Calculated properties

CuPt-ordered Ga2AsSb (R3m)
functional: LDA
volume per atom: 25.0 Å³/atom

Hf3Si3N8 (R3)
functional: GGA-PBEsol
C13: 85.79 GPa
C33: 373.1 GPa
C44: 72.79 GPa
ν_VRH: 0.295
longitudinal sound speed in the polycrystalline material: 5.886 km/s
transverse elastic wave velocity in the polycrystal: 3.175 km/s

MnAu3B2C2 (P-6m2)
functional: GGA-PBE
electronic density of states near the Fermi level (within about 0.2 eV): 0.497 states/eV per atom

LiNbO3-type LiTaO3, uniaxial strain ε = -2% along [11-20]
functional: GGA-PBEsol
volume per atom: 10.4 Å³/atom
experiment: unstrained LiTaO3 (R3c): volume 10.57 Å³/atom (293 K, diffraction)

Al3InN4 (#221), uniaxial strain ε = -2% along [110]
functional: PBE0@PBE
calculated bandgap energy: 3.95 eV

WMoO6 (#99)
functional: vdW-DF2
volume per atom: 15.1 Å³/atom

In2AlBSb4 (#8)
functional: PET-OMAD-S (machine-learned potential)
volume per atom: 28.4 Å³/atom

MoN (#139)
functional: PBE+D2
remark: doubtful: it includes the strain energy of another functional's geometry
formation energy per atom: -0.28 eV per atom
experiment: MoN (phase not stated): formation enthalpy -17 kcal/mol, or -0.369 eV/atom

MgZnO2 (P3m1)
functional: LDA
calculated bandgap energy: 1.74 eV
experiment: Mg0.5Zn0.5O (alloy): band gap 4.5 eV (film, metastable solid solution)

In2AlGaO6 (#8), +1.6% isotropic strain within the (001) plane
functional: PET-OMAD-S (machine-learned potential)
volume per atom: 11.7 Å³/atom

BaCaNb2O6 (#225)
functional: MACE-MPA-0 (machine-learned potential)
lowest q = 0 optical phonon frequency ν_opt (minus sign if imaginary): -151.8 cm-1

TaMnCoAl (#216)
functional: GGA-PBE
bulk modulus B: 213 GPa